DFT results

Sn3NO4F3 [R3], at 5 GPa; PET-OMAD-S (machine-learned potential); atomic volume: 14 Å³/atom
In3GaS3Se3 [R3], -1% biaxial strain in the (0001) plane; HSE06; atomic volume: 23 Å³/atom
NiSn [Pmmn]; SCAN+rVV10; atomic volume: 16 Å³/atom; vs lab value: NiSn (P63/mmc): volume = 18.18 Å³/atom (diffraction)
barium lead hafnium oxide (BaPbHf2O6) [Cm, monoclinic]; MACE-MPA-0+D3(BJ) (machine-learned potential); atomic volume: 16 Å³/atom
intermetallic MgPt2Ga [P4/mmm, tetragonal]; TM; atomic volume: 15 Å³/atom
silver scandium indium sulfide (Ag2ScInS4) [I-4, tetragonal]; WC; atomic volume: 24 Å³/atom
zinc-blende beryllia; CHGNet 0.3.0 (machine-learned potential); atomic volume: 7 Å³/atom; vs lab value: BeO (P63mc): volume = 6.90 Å³/atom (diffraction)
silver oxide (Ag3O2) [R-3m, rhombohedral]; AM05; atomic volume: 16 Å³/atom
KAcSnPbSe4 [I-4m2, tetragonal]; r²SCAN; atomic volume: 31 Å³/atom
B2BrI5 [Pm, monoclinic], under 8 GPa pressure; r2SCAN+D3(BJ); atomic volume: 26 Å³/atom
indium aluminum phosphide (In2Al3P5) [R3m, rhombohedral]; PBEsol; atomic volume: 22 Å³/atom
Y2CuZnAs2O2 [P-4m2, tetragonal], biaxial ε∥ = +0.8%, (110) plane; LDA; atomic volume: 16 Å³/atom